DFT results

[r²SCAN] BaZrB₂O₆ [C2, monoclinic]: volume = 11.1 Å³/atom [measured: BaZrB2O6 (R3c): volume 13.07 Å³/atom (diffraction)]